Calculations on AlGa3P4 (space group P-43m) with GW (G₀W₀@PBE) yield a calculated smallest direct gap of 2.071 eV.

Calculations on gold monobromide (space group P4_2/ncm) with PET-MAD-S 1.6+D3(BJ) (machine-learned potential) yield a bulk modulus of 21 GPa.

Calculations on Al1 Cu1 S1 Se1 (space group R3m) (-2.25% equibiaxial strain in (11-20)) with r²SCAN (remark: without LO-TO splitting) yield a highest zone-center phonon of 543 cm⁻¹.

Experiment gives Bi (R-3m) a volume of 35.39 Å³/atom (diffraction). With GGA-PBEsol, we obtain for simple cubic elemental bismuth (initialized in Pm-3m symmetry) a volume of 34 Å³ per atom.

With SevenNet-0 (machine-learned potential), we obtain for MnFePtNi9 (space group P4mm) (remark: without LO-TO splitting) a highest zone-center phonon of 272 cm⁻¹.

Calculations on SnSi5 (space group P3m1) with HSE06 yield a calculated smallest direct gap of 1.007 eV.

With PBE+U, we obtain for Ba3 Hg1 Mn1 O6 (space group R-3c) a magnetic moment of 0.0 μB per atom.

Calculations on Cl1 Cs1 F1 H1 (space group Ima2) (-0.5% equibiaxial strain in (010)) with GGA-PBEsol yield a lowest optical phonon at the zone centre (negative if imaginary) of 36.55 cm⁻¹, a mean electronic relative permittivity of 2.381 and a long-wavelength refractive index (mean over directions) of 1.543.

With LDA, we obtain for Hf2WVO8 (space group Cmmm) (+2% biaxial strain in the (100) plane, other dimensions held) a density of states within about 0.4 eV of the Fermi level of 0.514 states/eV per atom, a spin polarisation near the Fermi level of 48.11 % and a largest spin moment on one atom of 2.331 μB.

With SevenNet-l3i5 (machine-learned potential), we obtain for Heusler VFe2Al a lowest optical phonon at the zone centre (negative if imaginary) of 206.2 cm⁻¹.

Calculations on ε-titanium(II) oxide with GGA-PBEsol (remark: doubtful) yield a density of states within about 0.2 eV of the Fermi level of 0.138 states/eV per atom.

With r²SCAN, we obtain for As1 Cl1 Mg1 Zn1 (space group P3m1) (at 4.5 GPa) a volume of 22 Å³ per atom.

Calculations on ordered MoS1.5Te0.5 (space group P-6m2) (+1% equibiaxial strain in (0001)) with LDA yield an energy relative to the unstrained cell of 3.112 meV/atom and a mean in-plane stress, positive in tension of 2.627 GPa.

With RPBE, we obtain for O6 Sn1 Sr2 Zr1 (space group Fm-3m) (remark: doubtful: it includes the strain energy of another functional's geometry) a formation energy of -2.6 eV per atom.

Calculations on ordered AlSb0.5As0.5 (space group P-4m2) with GGA-PBE yield a density of 3.897 g/cm³, a mean distance to the nearest neighbour of 2.558 Å, a lattice constant a of 4.226 Å, a lattice constant c of 5.980 Å and a mean distance from the Al site to its 4 nearest neighbours of 2.590 Å.

Calculations on gallium(III) nitride (+2% equibiaxial strain in (0001)) with r²SCAN yield a lowest optical phonon at the zone centre (negative if imaginary) of 144.5 cm⁻¹.

With r²SCAN, we obtain for Cs2 F6 Li1 Y1 (space group Fm-3m) a volume of 17 Å³ per atom.

Calculations on Zr2VRu3Si3 (space group Amm2) with RPBE yield a density of states within about 0.2 eV of the Fermi level of 0.617 states/eV per atom, a spin polarisation near the Fermi level of 24.55 % and a largest spin moment on one atom of 1.093 μB.

With LDA, we obtain for Sb1 Se4 V1 (space group P-6m2) (+1% equibiaxial strain in (0001)) a magnetic moment of 0.1 μB per atom.

Calculations on ordered SrHf0.5Zr0.5O3 (space group I4/m) (-0.8% equibiaxial strain in (001)) with GGA-PBEsol yield an electron effective mass of 0.68 electron masses.

With GGA-PBE, we obtain for C5 Si1 (space group P3m1) (under biaxial strain of +1.5% in the (0001) plane, other dimensions fixed) a calculated smallest direct gap of 3.260 eV.

Calculations on Pt2GeSi (space group Pmn21) (at 5 GPa) with GGA-PBEsol yield a density of states within about 0.2 eV of the Fermi level of 0.229 states/eV per atom.

Calculations on ordered Sc0.5In0.25Ga0.25N (space group P2_1/m) with LDA yield a calculated smallest direct gap of 1.304 eV.

Calculations on As2 Eu1 Ni2 (space group I4/mmm) (-1.6% equibiaxial strain in (001)) with SevenNet-l3i5 (machine-learned potential) yield a volume of 17 Å³ per atom.